Simulation summary

According to HSE06@PBE, a (001)-oriented alpha-cesium perrhenate surface in I4<sub>1</sub>/amd, tetragonal (d<sub>slab</sub> = 11.0 Å) has an electron affinity χ of 2.67 eV.

At the DFT-LDA level, the (10-10) face of indium(I) sulfide (In<sub>2</sub>S) in P31m, trigonal (d<sub>slab</sub> = 5.7 Å) shows an electron affinity χ of 3.80 eV.

At the HSE06+D3 level, a sheet of MoWSe<sub>2</sub>Te<sub>2</sub> in Cm, monoclinic (thickness of 3 layers) (remark: doubtful) shows an electron affinity χ of 3.69 eV.

At the DFT (r2SCAN) level, a (110)-oriented SnSi<sub>2</sub>Ge<sub>3</sub> surface in C2/m, monoclinic (7.9 Å film with H-terminated surfaces) shows an electron affinity χ of 3.46 eV.

At the DFT (PBEsol) level, a (001)-oriented VZnO<sub>3</sub> surface in P-1, triclinic (d<sub>slab</sub> = 5.0 Å) shows an electron affinity χ of 4.52 eV.

According to DFT (PBEsol), a (11-20)-oriented Ti<sub>2</sub>CeO<sub>6</sub> surface in P-31m, trigonal (d<sub>slab</sub> = 5.1 Å) has an electron affinity χ of 5.31 eV.

At the DFT-LDA level, a sheet of HfSeHBr in R3m, rhombohedral (thickness of 3 layers) (remark: doubtful) shows an electron affinity χ of 6.22 eV.

According to hybrid DFT (HSE06), the (100) surface of H2MnOCl2 in Pnma (13.3 Å film) has an electron affinity χ of 2.18 eV.

At the HISS level, a (110)-oriented K<sub>2</sub>FrAs surface in Fm-3m, cubic (d<sub>slab</sub> = 8.8 Å) shows an electron affinity χ of 2.27 eV.

At the HSE12s level, a sheet of VSCl in C2/m, monoclinic (layer number N = 1) (remark: doubtful: this k-mesh is coarse for a metal) shows an electron affinity χ of 4.53 eV.

At the HISS+SOC level, a sheet of HgCa<sub>2</sub>I<sub>4</sub> in R-3m, rhombohedral (layer number N = 1) shows an electron affinity χ of 2.38 eV.

According to r2SCAN+D3(BJ)-ATM, a neutral Se vacancy (next to 1 Pt and 2 Sn) in a sheet of SnPtS2Se2 (36-atom cell) (remark: doubtful) has an electron affinity χ of 4.58 eV.

According to PBEsol+D3, a (010)-oriented SnAu<sub>2</sub>SrS<sub>4</sub> surface in I222, orthorhombic (d<sub>slab</sub> = 19.0 Å) has an electron affinity χ of 4.06 eV.

According to hybrid DFT (HSE06), a (100)-oriented NbCs<sub>2</sub>SeCl<sub>5</sub> surface in I4mm, tetragonal (d<sub>slab</sub> = 7.3 Å) has an electron affinity χ of 3.99 eV.

According to HSE06+D3, a sheet of magnesium molybdate (MgMoO<sub>4</sub>) in C2/c, monoclinic (layer number N = 1) has an electron affinity χ of 4.30 eV.

According to HISS+SOC, a (100)-oriented GaIn<sub>2</sub>AsSb<sub>2</sub> surface in I-4m2, tetragonal (d<sub>slab</sub> = 11.0 Å) has an electron affinity χ of 3.84 eV.

According to r2SCAN+D4, a sheet of arsenic (As) in P-3m1, trigonal (thickness of 2 layers) has an electron affinity χ of 4.08 eV.

At the hybrid DFT (HSE06) level, a (010)-oriented CuScBaSe<sub>3</sub> surface in P2<sub>1</sub>/m, monoclinic (d<sub>slab</sub> = 8.0 Å) shows an electron affinity χ of 2.74 eV.

According to DFT (PBEsol), the (010) surface of InGaPAs in Pmm2 (14.2 Å film) has an electron affinity χ of 4.43 eV.

According to hybrid DFT (HSE06), a (110)-oriented SnPb<sub>3</sub>S<sub>2</sub>Se<sub>2</sub> surface in P4/mmm, tetragonal (d<sub>slab</sub> = 11.9 Å) has an electron affinity χ of 3.00 eV.

According to DFT (PBEsol), a (010)-oriented Pb<sub>2</sub>MgSSe<sub>2</sub> surface in Imm2, orthorhombic (d<sub>slab</sub> = 11.8 Å) has an electron affinity χ of 3.37 eV.

At the DFT (PBEsol) level, a (101)-oriented CdFrP surface in P4/nmm, tetragonal (d<sub>slab</sub> = 8.0 Å) shows an electron affinity χ of 3.23 eV.

According to hybrid DFT (HSE06), a (001) film of PtNi<sub>2</sub>F<sub>8</sub> (film thickness ~8 Å, plane indexed on the ordered lattice, Cl replacing the outermost F atoms) has an electron affinity χ of 5.13 eV.

At the DFT (PBEsol) level, a (110) film of Cs2NaTiBr6 (about 8 Å thick, with Cl for the outermost Br) shows an electron affinity χ of 3.71 eV.

According to DFT (r2SCAN), a (010)-oriented Ga<sub>2</sub>In<sub>3</sub>PAs<sub>4</sub> surface in Cm, monoclinic (d<sub>slab</sub> = 4.2 Å) has an electron affinity χ of 3.51 eV.

At the hybrid DFT (HSE06) level, a (110)-oriented HgCd<sub>3</sub>O<sub>4</sub> surface in Pmn2<sub>1</sub>, orthorhombic (d<sub>slab</sub> = 9.6 Å) shows an electron affinity χ of 5.15 eV.

According to r2SCAN+D3(BJ)-ATM+SOC, the (11-20) face of STO (SrTiO<sub>3</sub>) in R-3, rhombohedral (d<sub>slab</sub> = 5.4 Å) has an electron affinity χ of 1.97 eV. Experimentally, SrTiO3 (perovskite, Pm-3m) has an electron affinity of 4.1 eV (single crystal).

According to BEEF-vdW, a (11-20)-oriented Cd<sub>3</sub>Mg<sub>2</sub>S<sub>3</sub>Se<sub>2</sub> surface in R3m, rhombohedral (d<sub>slab</sub> = 8.3 Å) has an electron affinity χ of 4.22 eV.

According to r2SCAN+SOC, a (010)-oriented CdPb<sub>2</sub>SeTe<sub>2</sub> surface in Imm2, orthorhombic (d<sub>slab</sub> = 9.3 Å) has an electron affinity χ of 4.02 eV.

According to HSE06@PBE, a (11-20)-oriented Zn<sub>2</sub>STe surface in R3m, rhombohedral (d<sub>slab</sub> = 8.1 Å) has an electron affinity χ of 3.32 eV.

According to optPBE-vdW, a sheet of Mo<sub>4</sub>WSe<sub>10</sub> in Cm, monoclinic (thickness of 2 layers) (remark: doubtful) has an electron affinity χ of 4.11 eV.

According to mTASK, a (010)-oriented Mg<sub>3</sub>SeTe<sub>2</sub> surface in Cc, monoclinic (d<sub>slab</sub> = 13.3 Å) has an electron affinity χ of 1.49 eV.